{"formula": "Ga2AlP2As", "sg": "Cm", "xc": "vdW-DF", "volume [Å³ per atom]": 22.9}
{"formula": "cubic titanium monocarbide", "case": "external pressure of 3 GPa", "xc": "GFN1-xTB (tight binding)", "volume [Å³ per atom]": 9.7, "observed": "TiC (Fm-3m) at ambient pressure: volume 10.13 Å³/atom (diffraction)"}
{"formula": "zinc-blende ZnS", "sg": "F-43m", "xc": "PET-OMAD-S (machine-learned potential)", "volume [Å³ per atom]": 19.2, "observed": "volume 19.84 Å³/atom (diffraction)"}
{"formula": "hexagonal hafnium diboride", "xc": "DFT-PBEsol", "volume [Å³ per atom]": 9.8, "observed": "volume 9.90 Å³/atom (diffraction)"}
{"formula": "rock-salt lanthanum monoselenide", "sg": "Fm-3m", "xc": "DFT-PBE", "volume [Å³ per atom]": 28.7, "observed": "volume 27.65 Å³/atom (diffraction)"}
{"formula": "antifluorite lithium selenide", "case": "+1.6% uniaxial deformation along [001]", "xc": "DFT-r2SCAN", "volume [Å³ per atom]": 18.1, "observed": "unstrained Li2Se (Fm-3m): volume 18.05 Å³/atom (diffraction)"}
{"formula": "PdRb2C2", "sg": "P-3m1", "xc": "PET-OMAD-S (machine-learned potential)", "volume [Å³ per atom]": 25.8, "observed": "volume 26.30 Å³/atom (diffraction)"}
{"formula": "antiperovskite AlSc3C", "xc": "DFT-PBEsol", "volume [Å³ per atom]": 17.9}
{"formula": "ordered Hf0.5Ti0.5N", "sg": "R3m", "xc": "DFT-PBE", "volume [Å³ per atom]": 13.5}
{"formula": "AgLi", "sg": "P4/mmm", "case": "m/n superlattice, m = 1, n = 1", "xc": "DFT-PBEsol", "volume [Å³ per atom]": 15.0, "observed": "AgLi (Pm-3m): volume 15.90 Å³/atom (diffraction)"}
{"formula": "CuBaAs", "sg": "P-6m2", "xc": "MS2", "volume [Å³ per atom]": 24.7}
{"formula": "magnesia (MgO)", "sg": "Fm-3m", "case": "+0.8% uniaxial deformation along [001]", "xc": "rigid-ion Morse (force field)", "volume [Å³ per atom]": 9.6, "observed": "unstrained MgO (Fm-3m): volume 9.35 Å³/atom (300 K, diffraction)"}
{"formula": "BaRu2P2", "sg": "I4/mmm", "xc": "DFT-PBEsol", "volume [Å³ per atom]": 19.2}
{"formula": "MgZn2S3", "sg": "I-4m2", "xc": "DFT-PBE", "volume [Å³ per atom]": 21.3}
{"formula": "Ga2NP", "sg": "P-4m2", "xc": "DFT (LDA)", "volume [Å³ per atom]": 15.0}
{"formula": "rock-salt CaS", "sg": "Fm-3m", "case": "+1.2% uniaxial strain along [001]", "xc": "PET-OMAD-S (machine-learned potential)", "volume [Å³ per atom]": 22.5, "observed": "unstrained CaS (Fm-3m): volume 23.03 Å³/atom (diffraction)"}
{"formula": "zinc telluride (ZnTe)", "sg": "F-43m", "case": "-2.4% biaxial strain parallel to (001)", "xc": "optB86b-vdW", "volume [Å³ per atom]": 28.1, "observed": "unstrained ZnTe (F-43m): volume 28.08 Å³/atom (diffraction)"}
{"formula": "ordered In0.5Al0.5P0.5As0.5", "sg": "Pmm2", "case": "-1% biaxial strain parallel to (001)", "xc": "RPBE", "volume [Å³ per atom]": 25.2}
{"formula": "Mo2Zr2CN", "sg": "I-4m2", "xc": "MACE-MPA-0 (machine-learned potential)", "volume [Å³ per atom]": 14.1}
{"formula": "2H-AuAlO2", "xc": "DFT-PBEsol", "volume [Å³ per atom]": 11.1}
{"formula": "germanium-I", "case": "+1.5% biaxial strain parallel to (001)", "xc": "DFT-PBEsol", "volume [Å³ per atom]": 23.2, "observed": "unstrained Ge (Fd-3m): volume 22.63 Å³/atom (298 K, diffraction)"}
{"formula": "MoSiC2", "sg": "P63mc", "xc": "DFT-r2SCAN", "volume [Å³ per atom]": 11.6}
{"formula": "V", "sg": "Im-3m", "case": "-0.75% biaxial strain in the (110) plane", "xc": "DFT-PBEsol", "volume [Å³ per atom]": 12.9, "observed": "unstrained V (Im-3m): volume 13.83 Å³/atom (298 K, diffraction)"}
{"formula": "Ru3Mo", "sg": "Pm-3m", "xc": "DFT-PBE", "volume [Å³ per atom]": 14.2}
{"formula": "KO3Br", "sg": "R3m", "xc": "revPBE", "remark": "doubtful: it relaxed to a cell whose proportions differ from the given one's by over 8%", "volume [Å³ per atom]": 20.7, "observed": "volume 16.95 Å³/atom (diffraction)"}
{"formula": "lithium hydride (LiH)", "sg": "Fm-3m", "case": "external pressure of 5 GPa", "xc": "DFT-PBEsol", "volume [Å³ per atom]": 7.0, "observed": "LiH (Fm-3m) at ambient pressure: volume 8.16 Å³/atom (diffraction)"}
{"formula": "BeO", "sg": "F-43m", "xc": "TPSS", "volume [Å³ per atom]": 7.0, "observed": "BeO (P63mc): volume 6.90 Å³/atom (diffraction)"}
{"formula": "Mo2CAl", "sg": "P-6m2", "xc": "DFT-r2SCAN", "volume [Å³ per atom]": 13.1}
{"formula": "zinc-blende beryllium sulphide", "case": "external pressure of 12 GPa", "xc": "revPBE", "volume [Å³ per atom]": 13.3}
{"formula": "Mo2Ti", "sg": "I4/mmm", "xc": "DFT-PBE", "volume [Å³ per atom]": 15.8}
{"formula": "ordered Sr0.5Ca0.5", "sg": "P4/mmm", "xc": "DFT-PBEsol", "volume [Å³ per atom]": 46.0}
{"formula": "CuMgO2", "sg": "R3m", "xc": "DFT-PBEsol", "volume [Å³ per atom]": 11.5}